Formula & Space group & Theory & Mean electron effective mass [m_e] & experimental value \\
\hline
LuScO$_{2}$I$_{2}$ & C2/m & r2SCAN+rVV10 & 2.30 & - \\
RbKHgF6 & P3m1 & r²SCAN & 5.30 & - \\
C18H20O8P2Pb & C2 & r2SCAN+rVV10 & 4.30 & - \\
AgScSnS3 & Cmcm & r²SCAN & 0.63 & - \\
AgIn5S8 & P-42m & r2SCAN+rVV10 & 0.21 & AgIn5S8 (alloy, Fd-3m): electron mass 0.2 m_e (fit to temperature-dependent Hall data) \\
Li$_{3}$CrU$_{2}$S$_{6}$ & P$\bar{1}$ & r²SCAN & 5.00 & - \\
KLi2LaSb2 & P-3m1 & r2SCAN+rVV10 & 0.76 & - \\
AgPbF$_{4}$ & I4/mcm & r²SCAN & 2.90 & - \\
K$_{6}$CuF$_{12}$ & R$\bar{3}$ & r²SCAN & 9.90 & - \\
CsGa(SeO$_{4}$)$_{2}$ & P$\bar{3}$ & r²SCAN & 0.63 & - \\
Ba$_{3}$UHf$_{2}$O$_{9}$ & P$\bar{3}$m1 & r2SCAN+U & 0.89 & - \\
AuNbS$_{3}$ & P2$_{1}$/m & r2SCAN+rVV10 & 0.56 & - \\
(N$_{2}$H$_{6}$)(C$_{2}$O$_{2}$N$_{8}$) & P$\bar{1}$ & r2SCAN+rVV10 & 3.80 & - \\
BaPd$_{2}$S$_{4}$ & P2$_{1}$/m & r²SCAN & 0.84 & - \\
β-Ag$_{2}$CO$_{3}$ & - & r²SCAN & 0.79 & - \\
CaRuVO6 & P-31c & r²SCAN & 7.70 & - \\
KBaAsO$_{4}$ & Pnma & r²SCAN & 0.46 & - \\
Mn$_{2}$(TeO$_{3}$)Br$_{2}$ & P2$_{1}$/m & r2SCAN+U+rVV10 & 1.80 & - \\
Rb$_{2}$NpO$_{2}$F$_{4}$ & C2/m & r²SCAN & 28.00 & - \\
Nd[B(OH)$_{4}$](SO$_{4}$)·2H$_{2}$O & P2$_{1}$/m & r2SCAN+rVV10 & 0.55 & - \\
Fe$_{4}$OF$_{6}$ & P4$_{2}$/nmc & r2SCAN+U & 0.50 & - \\
C$_{3}$H$_{5}$N & Pnma & r2SCAN+rVV10 & 0.94 & - \\
Cs$_{2}$TiGe$_{3}$O$_{9}$ & P6$_{3}$/m & r²SCAN & 1.90 & - \\
Sr$_{2}$FeSbO$_{6}$ & P2$_{1}$/c & r2SCAN+U & 2.50 & - \\